DFT results

Q: What does GFN1-xTB (tight binding) give for SnGe (Imm2) (-1% uniaxial deformation along [010])?
A: The atomic volume is 28.3 A^3/atom.

Q: What does LDA give for Cr5Te8 (P-3m1) (at 0.5 GPa)?
A: The density of states N(E) averaged over approximately E_F ± 0.4 eV is 0.464 states/eV per atom, the spin polarisation of the electronic states near the Fermi level is 58.80 % and the largest local spin magnetic moment μ_spin is 3.249 Bohr magnetons.

Task: estimate the PBEsol result for PbGe2Se3 (P-3m1) (-0.8% biaxial strain in the (0001) plane).
Answer: atomic volume 23.4 A^3/atom

Q: What does MACE-MPA-0 (machine-learned potential) give for BaRuO₂S (P4/mmm)?
A: The formation enthalpy is -1.28 eV atom⁻¹.

In the lab, Ba2YNbO6 (Fm-3m) shows a Young's modulus of 217 GPa (nanoindentation).
Q: What does PBE give for BYNO (Ba₂YNbO₆) (Fm3̄m)?
A: The G_Hill is 78.27 GPa, the modulus of elasticity (Hill average) is 196.8 GPa, the C11 is 264.7 GPa, the C12 is 70.29 GPa and the C44 is 67.69 GPa.

Q: What does PBEsol give for Ba₂CaZr₃O₉ (P3̄m1)?
A: The electron band mass is 0.49 m0.

Task: estimate the SevenNet-0 (machine-learned potential) result for Ba3Ca3InBiO2 (P-4m2) (remark: without LO-TO splitting).
Answer: top zone-centre optical mode 320 cm-1

Q: What does PET-OMAD-S (machine-learned potential) give for Al₃Sn (C2/m)?
A: The G_Hill is 11.29 GPa, the modulus of elasticity (Hill average) is 31.96 GPa, the ν_VRH is 0.416, the polycrystalline P-wave velocity is 4.263 km/s, the aggregate shear-wave velocity V_S is 1.618 km/s and the θ_D from elastic constants is 204.0 K.

Q: What does PBEsol give for MoW₃ (Fm3̄m) ((001) in-plane biaxial strain of +1%)?
A: The strain energy per atom is 4.776 meV atom⁻¹ and the direction-averaged in-plane stress σ_ip (positive for tension) is 5.546 GPa.

In experiments on SiO2 (Fd-3m) at ambient pressure, the volume is 15.04 Å³/atom (diffraction).
Q: What does PBE give for β-cristobalite silicon dioxide (Fd3̄m) (at 1.5 GPa)?
A: The atomic volume is 17.2 A^3/atom.

Task: estimate the PBE result for W₂Cu (Fm3̄m) (keeping the W₂Ni lattice).
Answer: density of states N(E) averaged over approximately E_F ± 0.2 eV 0.857 states/eV per atom and mean Fermi velocity ⟨v_F⟩ 4.550 10⁵ m/s

Q: What does optB88-vdW give for In₂AlP₂As (P3m1)?
A: The calculated minimum vertical band gap is 0.440 eV.

Task: estimate the PBEsol result for rocksalt rubidium bromide ((001) in-plane biaxial strain of +2%).
Answer: directionally averaged hole effective mass (harmonic mean) 1.404 m0, strain energy per atom 3.153 meV atom⁻¹ and direction-averaged in-plane stress σ_ip (positive for tension) 0.627 GPa

Q: What does r²SCAN give for tungsten phosphide (WP) (Fm3̄m)?
A: The density of states N(E) averaged over approximately E_F ± 0.2 eV is 0.968 states/eV per atom, the mean Fermi velocity ⟨v_F⟩ is 5.834 10⁵ m/s and the energy per atom referenced to the WC-type structure is 858.8 meV atom⁻¹.

Task: estimate the GW (G0W0 from PBE) result for double perovskite cesium sodium lanthanum chloride.
Answer: calculated minimum vertical band gap 7.748 eV

Task: estimate the MACE-MPA-0 (machine-learned potential) result for W₂Sn₂SSe₇ (P3m1) (remark: doubtful: it includes the strain energy of another functional's geometry).
Answer: formation enthalpy -0.24 eV atom⁻¹

Task: estimate the PBEsol result for Ru3RhCo2Al6 (Cmmm) (+1.6% biaxial strain in the (001) plane, other dimensions held).
Answer: calculated bandgap energy 0.00 eV

Task: estimate the PBE+D3(BJ) result for WSTe (R3m) ((0001) in-plane biaxial strain of -0.5%).
Answer: frequency of the lowest Γ-point optical mode (negative values denote imaginary frequencies) 152.7 cm-1, relative permittivity ε_r (electronic contribution, averaged over directions) 14.96 and direction-averaged n(0) 3.868

Task: estimate the PET-MAD-S 1.6 (machine-learned potential) result for Hg₄PTe₂Br (Pmm2).
Answer: frequency of the lowest Γ-point optical mode (negative values denote imaginary frequencies) 13.36 cm-1

Q: What does LDA give for SnSi9C2 (Cm) (-3% uniaxial strain along [010], other dimensions held) (remark: doubtful)?
A: The strain energy per atom is 9.051 meV atom⁻¹.

Q: What does r²SCAN give for SrCuPbO₄ (I4mm)?
A: The density of states N(E) averaged over approximately E_F ± 0.2 eV is 0.303 states/eV per atom.

Task: estimate the r2SCAN+rVV10 result for vanadium dichloride (VCl₂) (C2/m) ((001) in-plane biaxial strain of -3%).
Answer: net spin moment 0.00 μB/atom

Q: What does LDA (VWN) give for WPCl (P6̄m2)?
A: The density of states N(E) averaged over approximately E_F ± 0.2 eV is 0.679 states/eV per atom.

Task: estimate the PBE result for KBiRu₂O₆ (P4/mmm).
Answer: atomic volume 12.5 A^3/atom